PET-OMat-S (machine-learned potential) gives Zn3S2Se (P3m1) (+1% biaxial strain in the (0001) plane) a volume of 21.6 Å³ per atom. PBEsol predicts that bcc Ru has a volume of 13.7 Å³ per atom. Experiment gives Ru (P63/mmc) a volume of 13.55 Å³/atom (diffraction). r2SCAN gives FeCrB7C (Pm, no. 6) a D(E) averaged from about 0.2 eV below to about 0.2 eV above E_F of 0.330 states/eV per atom. MACE-MPA-0 (machine-learned potential) gives SiGeO2S2 (Cmmm, no. 65) a ΔE_f of -0.98 eV/atom.